Computed values

| compound | space group | theory | result | measured |
|---|---|---|---|---|
| PdK2Cl4 | P4/mmm | HSE06 | theoretical direct band gap 3.16 eV | optical gap 1.83 eV (single crystal, 8 K, optical absorption) |
| ZrIn2Br6 | P4/mnc | r2SCAN+rVV10 with independent particles and HSE06's gap, where absorption reaches 1 per μm | photon energy at α = 1 × 10⁴ cm⁻¹ 3.16 eV | - |
| Zn2ZrSc | Fm-3m | PBEsol with the coupling to phonons | electronic heat capacity coefficient γ_el 14.79 mJ/(mol K²) | - |
| P2O3S2 | R3 | r2SCAN | heat of formation -1.32 eV/atom | - |
| SeO2 | P41 | r2SCAN+rVV10 | atomic volume 16.1 A^3/atom | SeO2 (P42/mbc): volume 14.58 Å³/atom (139 K, diffraction) |
| Al2ZnSe4 | Fd-3m | r2SCAN+rVV10 | m*_DOS,e 0.94 m0; m*_e along the lightest axis 0.43 m0; heaviest principal electron mass 0.43 m0; energy of the next band above the CBM at the same k-point, relative to the CBM 0.00 eV; m*_DOS,h 4.33 m0; hole effective mass in the lightest direction 0.55 m0 | - |
| Pd3KP4 | P6/mmm | r2SCAN | magnetic moment per atom 0.00 μ_B/atom | - |
| SnPbI4 | C2/m | rev-vdW-DF2 | heat of formation -0.58 eV/atom | - |